Simulation summary

UFe3B2 (P6/mmm), +1.5% biaxial strain in the (0001) plane by DFT-PBEsol => density of states within about 0.2 eV of the Fermi energy 0.750 states/eV per atom, ΔE vs. the undeformed cell 7.550 meV/atom, average in-plane stress (tensile positive) 7.537 GPa
In1 Sb2 Zn2 (Fmm2, orthorhombic) by rMS-RPBEl => density of states within about 0.2 eV of the Fermi energy 0.320 states/eV per atom
Ni2 Sb2 Sr1 (I4/mmm, tetragonal) by DFT-r2SCAN => density of states within about 0.2 eV of the Fermi energy 0.478 states/eV per atom
Nb2 Ta1 (Fd3̄m, cubic) by DFT (LDA) => density of states within about 0.2 eV of the Fermi energy 0.815 states/eV per atom
Al3 Mo2 (I4/mmm, tetragonal) by DFT (LDA) => density of states within about 0.2 eV of the Fermi energy 0.523 states/eV per atom
HfRu3C (Pm-3m), +1.6% biaxial strain in the (110) plane by DFT-HSE06 => density of states within about 0.2 eV of the Fermi energy 0.185 states/eV per atom
Al2 Ir1 Mg4 Pt1 (P6̄m2, hexagonal), -1% biaxial strain parallel to (0001) by DFT (LDA) => density of states within about 0.2 eV of the Fermi energy 0.406 states/eV per atom
CaCu4In (F-43m), at 6 GPa by MS1 (remark: doubtful: the differences between the cells may be largely numerical noise or rounding) => density of states within about 0.2 eV of the Fermi energy 0.449 states/eV per atom
Ag2 Si2 Zn1 (C2/m, monoclinic) by vdW-DF2 (remark: doubtful: this method may have relaxed the cell to another structure than the given one) => density of states within about 0.2 eV of the Fermi energy 0.334 states/eV per atom
α-NbPd₃, at a pressure of 8 GPa by TPSS => density of states within about 0.2 eV of the Fermi energy 0.454 states/eV per atom, Fermi-surface average of v_F 4.678 10⁵ m/s
W2Ru7Ir (P3m1) by PBEsol+SOC => density of states within about 0.2 eV of the Fermi energy 0.844 states/eV per atom
Ce1 Ni1 (Pm3̄m, cubic) by DFT-HSE06 => density of states within about 0.2 eV of the Fermi energy 1.357 states/eV per atom, Fermi-surface average of v_F 3.335 10⁵ m/s, ΔE (vs. Cmcm phase) 151.8 meV/atom
Hf2RuGe (P21/m) by DFT-r2SCAN => density of states within about 0.2 eV of the Fermi energy 0.329 states/eV per atom
Co1 Fe1 Ni1 Pt1 (P4mm, tetragonal) by DFT-PBEsol => density of states within about 0.2 eV of the Fermi energy 1.027 states/eV per atom, Fermi-surface average of v_F 2.250 10⁵ m/s, DOS spin polarization near E_F -70.28 %, maximum spin magnetic moment on a single atom 2.851 μ_B
Au2 Pd3 Sr1 (P6/mmm, hexagonal) by DFT-PBEsol => density of states within about 0.2 eV of the Fermi energy 0.592 states/eV per atom
C3 Hf2 N1 Zr2 (R3̄m, rhombohedral) by rev-vdW-DF2 => density of states within about 0.2 eV of the Fermi energy 0.156 states/eV per atom
HfFe4Zr (F-43m) by DFT (LDA) => density of states within about 0.2 eV of the Fermi energy 1.329 states/eV per atom, DOS spin polarization near E_F -28.59 %, maximum spin magnetic moment on a single atom 0.871 μ_B
Ba3 Ge2 Si2 (Immm, orthorhombic), at a pressure of 6 GPa by r2SCAN-L => density of states within about 0.2 eV of the Fermi energy 0.496 states/eV per atom
AuPd5 (C2/m), at 16 GPa by DFT-HSE06 => density of states within about 0.2 eV of the Fermi energy 1.101 states/eV per atom
AlGa (Cmcm) by DFT-r2SCAN (remark: doubtful) => density of states within about 0.2 eV of the Fermi energy 0.492 states/eV per atom, Fermi-surface average of v_F 11.14 10⁵ m/s
ScGaAl2As4 (C2/m) by revTPSS => density of states within about 0.2 eV of the Fermi energy 0.312 states/eV per atom
O2 Pb1 V1 (R3̄m, rhombohedral) by BLYP => density of states within about 0.2 eV of the Fermi energy 0.993 states/eV per atom, Fermi-surface average of v_F 2.059 10⁵ m/s, DOS spin polarization near E_F 91.52 %, maximum spin magnetic moment on a single atom 1.672 μ_B
Ga4 Mn1 (Im3̄m, cubic), sheared by +1.5% between the [110] and [001] axes by DFT-HSE06 (remark: not the ground state) => density of states within about 0.2 eV of the Fermi energy 0.292 states/eV per atom, DOS spin polarization near E_F 40.58 %, maximum spin magnetic moment on a single atom 1.826 μ_B, ΔE vs. the undeformed cell 0.568 meV/atom, σ_shear 0.786 GPa [experiment: unstrained Ga4 Mn1 (cubic PtHg4 type, Im-3m): ordered moment = 0.8 μB (for Mn, 1.5 K, neutron powder diffraction)]
Cr1 Cu3 Te4 (P4̄3m, cubic) by MGGAC => density of states within about 0.2 eV of the Fermi energy 0.418 states/eV per atom, DOS spin polarization near E_F 24.75 %, maximum spin magnetic moment on a single atom 2.664 μ_B
IrCoCu2Al6 (P3m1), +2.25% shear strain between [0001] and [1-100] by mBEEF => density of states within about 0.2 eV of the Fermi energy 0.251 states/eV per atom
Cu1 Ge1 Tm1 (P6₃mc, hexagonal) by HISS => density of states within about 0.2 eV of the Fermi energy 0.128 states/eV per atom, DOS spin polarization near E_F 16.53 %, maximum spin magnetic moment on a single atom 2.006 μ_B
Ag1 Al3 Ni1 (Cm, monoclinic) by DFT-PBEsol => density of states within about 0.2 eV of the Fermi energy 0.304 states/eV per atom
YPt7 (Fm-3m), on the lattice of ScPt7 by DFT-PBEsol (remark: doubtful) => density of states within about 0.2 eV of the Fermi energy 0.948 states/eV per atom
Ga1 Hf4 N2 Zn1 (P6̄m2, hexagonal), +3% uniaxial deformation along [112̄0] by DFT-r2SCAN => density of states within about 0.2 eV of the Fermi energy 0.288 states/eV per atom, ΔE vs. the undeformed cell 10.08 meV/atom, uniaxial stress (+ tensile, − compressive) 6.989 GPa
S4 V5 (I4/m, tetragonal) by DFT-PBEsol => density of states within about 0.2 eV of the Fermi energy 0.620 states/eV per atom
Nb1 Ni5 (C2/m, monoclinic) by vdW-DF-cx => density of states within about 0.2 eV of the Fermi energy 0.839 states/eV per atom
Hf1 Ni4 Pt1 (F4̄3m, cubic), sheared by +3.38% between the [001] and [110] axes by rSCAN => density of states within about 0.2 eV of the Fermi energy 0.904 states/eV per atom